Computed values

Ta₃SiGe₄ (space group P4̄3m) by MACE-MPA-0 (machine-learned potential) (remark: without LO-TO splitting) -> highest phonon wavenumber at q = 0 (without LO–TO splitting) 219 cm-1
CaMgO₂ (space group Pmn2₁) by GGA-PBEsol -> mass density 2.958 g/cm³, mean distance to the closest neighbouring atom 2.081 Å, unit cell dimension a 3.640 Å, lattice parameter b 6.515 Å, c 4.563 Å, average distance from the Ca site to its 4 nearest neighbors 2.266 Å
VTiCa₂O₆ (space group P4/mmm), at 4.5 GPa by GGA-PBEsol -> spin polarisation near the Fermi level 33.26 %
AlInSc₂N₄ (space group Cmmm) by SevenNet-l3i5 (machine-learned potential) -> VRH shear modulus G 117.4 GPa, Young's modulus E in the Hill approximation 294.3 GPa, Poisson's ratio νH in the Hill approximation 0.254, aggregate compressional wave velocity VP 8.146 km/s, S-wave velocity of the polycrystalline material 4.681 km/s, elastic-constant Debye temperature TD 692.9 K
FeB₃N₄ (space group P6̄m2), at 1.5 GPa by vdW-DF-cx -> density of states within about 0.2 eV of the Fermi energy 0.154 states/eV per atom
rhombohedral perovskite potassium niobate by GGA-PBEsol -> volume per atom 12.8 Å3/atom [observed: KNbO3 (P4mm): volume = 12.98 Å³/atom (diffraction)]
Pb₂MgO₃, nanosheet by PBE0@PBE -> electron affinity (EA) 1.36 eV
wurtzite MgO (space group P63mc), +3.38% shear strain between [1-100] and [11-20] by PET-OMAD-S (machine-learned potential) -> lowest q = 0 optical phonon frequency ν_opt (minus sign if imaginary) 179.6 cm-1
In₆P₅N (space group P31m) by GFN1-xTB (tight binding) -> volume per atom 24.9 Å3/atom
brookite (titanium dioxide), [010], [001] shear strain component = +3.6% by GFN1-xTB (tight binding) -> E(ε) − E(0) 2.396 meV per atom, shear component of the stress tensor 2.227 GPa
ordered Ta₀.₂₅Nb₀.₇₅N (space group P3m1), at 6 GPa by LDA -> density of states within about 0.2 eV of the Fermi energy 0.529 states/eV per atom
HfTiCSi (space group R3m) by SevenNet-l3i5 (machine-learned potential) -> VRH shear modulus G 74.16 GPa, Young's modulus E in the Hill approximation 194.1 GPa, elastic tensor component C11 267.6 GPa, elastic tensor component C12 106.9 GPa, elastic tensor component C13 126.1 GPa, elastic tensor component C33 267.6 GPa
Mn3FePd3Ni (space group Imm2), +1.5% uniaxial strain along [100] by GGA-PBE (remark: not the ground state) -> density of states within about 0.2 eV of the Fermi energy 0.774 states/eV per atom, spin polarisation near the Fermi level -64.96 %, maximum atom-resolved spin moment 3.751 Bohr magnetons
TiZrSr₂O₆ (space group I4/m), -0.5% [001] uniaxial strain by r²SCAN -> lowest q = 0 optical phonon frequency ν_opt (minus sign if imaginary) -47.01 cm-1, mean clamped-ion dielectric constant 4.837, long-wavelength index of refraction (isotropic average) 2.199, optical anisotropy Δn (ne − no) 0.018
MgSiTe3 (space group Cm), at 1.5 GPa by rVV10 (remark: doubtful) -> density of states within about 0.2 eV of the Fermi energy 0.227 states/eV per atom
Al₂RhNi (space group P4/mmm) by PW91 -> density of states within about 0.2 eV of the Fermi energy 0.434 states/eV per atom, Fermi velocity averaged over the Fermi surface 4.711 10⁵ m/s